Calculated properties

[DFT (PBEsol)] PtSi (Fm-3m): E_f = -0.36 eV/atom; vs experiment: PtSi (Pnma): formation enthalpy = -120 kJ/mol, or -0.62 eV/atom (298.15 K)
[DFT (PBE)] Mg17NiZn11 (Cm): E_f = -0.09 eV/atom
[GFN1-xTB (tight binding)] ordered MoS0.25Se1.75 (Pm), +3% equibiaxial strain in (001), other strain components zero (remark: doubtful: it relaxed to a cell whose proportions differ from the given one's by over 8%): harmonic average of the effective mass of holes over crystal directions = 1.305 m_0, energy relative to the unstrained structure = 17.20 meV/atom, mean biaxial stress (tension positive) = 4.351 GPa
[DFT (PBE)] Sc2O2Te (I4/mmm), -1% uniaxial strain along [001]: mean atomic volume = 16.3 Å^3/atom
[DFT (r2SCAN)] ordered Hf0.5Zr0.25Ti0.25Si (Pm), +4.5% (001) biaxial strain: mean atomic volume = 17.5 Å^3/atom
[GFN1-xTB (tight binding)] WSeS (P-6m2), +2.4% equibiaxial strain in (0001), other strain components zero: theoretical minimum vertical band gap = 1.396 eV; vs experiment: WSeS (alloy, P63/mmc): optical gap = 1.77 eV (1 layer, micro-photoluminescence peak)
[LAK] BaNiF4 (Cmc2_1), under uniaxial strain of +0.75% in the [100] direction (remark: doubtful): conduction-band effective mass = 1.91 m_0
[PBE0@PBE] MgCdSe2 (R3m), +0.5% biaxial strain in the (10-10) plane: theoretical E_gap = 2.70 eV
[DFT (PBEsol)] Si2VMo2N5 (R3m), under uniaxial strain of -1.5% in the [0001] direction: mean atomic volume = 8.7 Å^3/atom
[DFT (PBE)] Ag4PdNiSn2 (P-4m2), strained +3% in shear between [001] and [110] (remark: doubtful): density of states at the Fermi level = 0.453 states/eV per atom
[DFT (PBE)] AuSn8Sb (C222), +4.5% biaxial strain in the (100) plane, other dimensions held: mean nearest-neighbor separation = 3.002 Å, minimum first-shell distance around Sn = 2.954 Å, distance from tin to the furthest atom in its first coordination sphere = 3.408 Å
[DFT (LDA)] NaCl-type NaH, +2% (001) biaxial strain: mean atomic volume = 13.3 Å^3/atom; vs experiment: unstrained NaH (Fm-3m): volume = 14.53 Å³/atom (diffraction)
[LAK] ZrTi3N4 (Cmmm), +1.6% biaxial strain in the (001) plane: near-Fermi-level density of states (DOS, window half-width ≈ 0.2 eV) = 0.427 states/eV per atom
[DFT (LDA)] LiInPCl (R3m): conduction-band effective mass = 0.44 m_0
[PBEsol0] ordered AlAs0.75Sb0.25 (R3m): theoretical E_gap = 1.88 eV
[PET-OMat-S+D3(BJ) (machine-learned potential)] Li3VO4 (Pmn21), +1.5% biaxial strain in the (001) plane: mean atomic volume = 10.6 Å^3/atom; vs experiment: unstrained Li3VO4 (Pmn21): volume = 10.65 Å³/atom (diffraction)